Calculated properties

ordered RuGe0.25Si0.75 in R3
functional: PBE0
remark: doubtful: the step to a band edge, which was taken from another method's bands, may not hold here
computed smallest direct gap: 1.377 eV

LiBiO3 in R-3c, at 2.5 GPa
functional: optB86b-vdW
computed smallest direct gap: 0.954 eV
expt.: LiBiO3 (Pccn) at ambient pressure: band gap 1.63 eV

YTaO4 in P21, +1% biaxial strain in the (010) plane, other dimensions held
functional: HSE06@PBE
computed smallest direct gap: 5.287 eV
expt.: unstrained YTaO4 (C2/c): band gap 5.0 eV (transmittance)

ordered Mg0.5Zn0.5O in P-4m2, +5.4% shear strain between [100] and [001]
functional: PBE
computed smallest direct gap: 2.087 eV
expt.: Mg0.5Zn0.5O (alloy, P63mc): band gap 4.5 eV (film)